{"compound": "hexagonal Ni6Ge2P", "space_group": "P-62m, No. 189", "system": "(0001) biaxial strain, ε = -1%", "method": "PBEsol", "density of states within about 0.2 eV of the Fermi level [states/eV per atom]": 0.232, "energy relative to the unstrained cell [meV/atom]": 1.356, "mean in-plane stress, positive in tension [GPa]": -1.519}
{"compound": "trigonal MoVS2Se2", "space_group": "P3m1, No. 156", "method": "LDA", "density of states within about 0.2 eV of the Fermi level [states/eV per atom]": 0.546, "spin polarisation near the Fermi level [%]": -6.13, "largest spin moment on one atom [μB]": 0.146}
{"compound": "orthorhombic SrPb", "space_group": "Cmcm, No. 63", "method": "LDA", "density of states within about 0.2 eV of the Fermi level [states/eV per atom]": 0.447}
{"compound": "monoclinic Pt4GeSi3", "space_group": "Pm, No. 6", "system": "uniaxially strained by -1.5% along [010]", "method": "WC", "density of states within about 0.2 eV of the Fermi level [states/eV per atom]": 0.233}
{"compound": "Sr2TiLaO6", "space_group": "Fm-3m", "method": "r2SCAN+rVV10", "density of states within about 0.2 eV of the Fermi level [states/eV per atom]": 0.761}
{"compound": "CuO", "space_group": "P42/mmc", "system": "+1.5% biaxial strain in the (001) plane, other dimensions held", "method": "r²SCAN", "density of states within about 0.2 eV of the Fermi level [states/eV per atom]": 0.550, "mean Fermi velocity [10⁵ m/s]": 2.989}
{"compound": "orthorhombic ZnB4Ge", "space_group": "Pmmm, No. 47", "method": "r²SCAN", "density of states within about 0.2 eV of the Fermi level [states/eV per atom]": 0.200}
{"compound": "rhombohedral PbHgTe2", "space_group": "R-3m, No. 166", "system": "2 GPa", "method": "PBE", "density of states within about 0.2 eV of the Fermi level [states/eV per atom]": 0.351, "mean Fermi velocity [10⁵ m/s]": 6.639}
{"compound": "orthorhombic AlMo", "space_group": "Cmmm, No. 65", "method": "LDA", "density of states within about 0.2 eV of the Fermi level [states/eV per atom]": 0.586}
{"compound": "RbCuVN2", "space_group": "P-4m2", "method": "r2SCAN+rVV10", "density of states within about 0.2 eV of the Fermi level [states/eV per atom]": 0.261, "spin polarisation near the Fermi level [%]": 99.12, "largest spin moment on one atom [μB]": 1.115}
{"compound": "Zr2CIn MAX phase", "method": "PBEsol", "density of states within about 0.2 eV of the Fermi level [states/eV per atom]": 0.294}
{"compound": "orthorhombic Ru2PAs", "space_group": "Pmc21, No. 26", "method": "PW91", "density of states within about 0.2 eV of the Fermi level [states/eV per atom]": 0.539}
{"compound": "tetragonal Ni3Fe", "space_group": "I4/mmm, No. 139", "method": "PW91", "density of states within about 0.2 eV of the Fermi level [states/eV per atom]": 0.973, "mean Fermi velocity [10⁵ m/s]": 2.436, "spin polarisation near the Fermi level [%]": -67.14, "largest spin moment on one atom [μB]": 2.782, "measured": "Ni3Fe (Pm-3m): ordered moment = 2.97 μB (for Fe, neutron diffraction)"}
{"compound": "tetragonal CuS", "space_group": "P42/mmc, No. 131", "method": "PBEsol", "density of states within about 0.2 eV of the Fermi level [states/eV per atom]": 0.373, "mean Fermi velocity [10⁵ m/s]": 6.529}
{"compound": "hcp Hf", "space_group": "P63/mmc, No. 194", "method": "rSCAN", "density of states within about 0.2 eV of the Fermi level [states/eV per atom]": 0.665, "mean Fermi velocity [10⁵ m/s]": 4.617}
{"compound": "orthorhombic SrPbRu2O6", "space_group": "Amm2, No. 38", "system": "(001) biaxial strain, ε = +2.4%", "method": "PBEsol", "density of states within about 0.2 eV of the Fermi level [states/eV per atom]": 0.535, "energy relative to the unstrained cell [meV/atom]": 13.38, "mean in-plane stress, positive in tension [GPa]": 7.644}